DFT results

beta-Si3N4 (space group P63/m) by DFT-PBE => volume 10.6 Å³/atom; vs experimental value: volume = 10.39 Å³/atom (200 K, diffraction)
hexagonal Pd2Ge, (0001)-plane biaxial strain: +1.5% by PET-OMAD-S (machine-learned potential) => volume 14.7 Å³/atom
VTiCN (space group R3m), +2% uniaxial strain along [1-100] by PET-OMat-S (machine-learned potential) => volume 9.5 Å³/atom
Pb2SSe (space group P21/m, no. 11) by DFT-PBE => volume 28.5 Å³/atom
VWO5 (space group I4mm), at 12 GPa by DFT-PBE => volume 15.5 Å³/atom
VNb2TaO8 (vanadium niobium tantalum oxide) (space group Pm, no. 6) by DFT-PBEsol => volume 11.3 Å³/atom
WAl4 intermetallic (space group Cm, no. 8), +1% [001] uniaxial strain by DFT-PBEsol => volume 16.0 Å³/atom
Cr3Fe3Ga2C2 (chromium iron gallium carbide) (space group P-4m2, no. 115) by DFT-PBE => volume 11.2 Å³/atom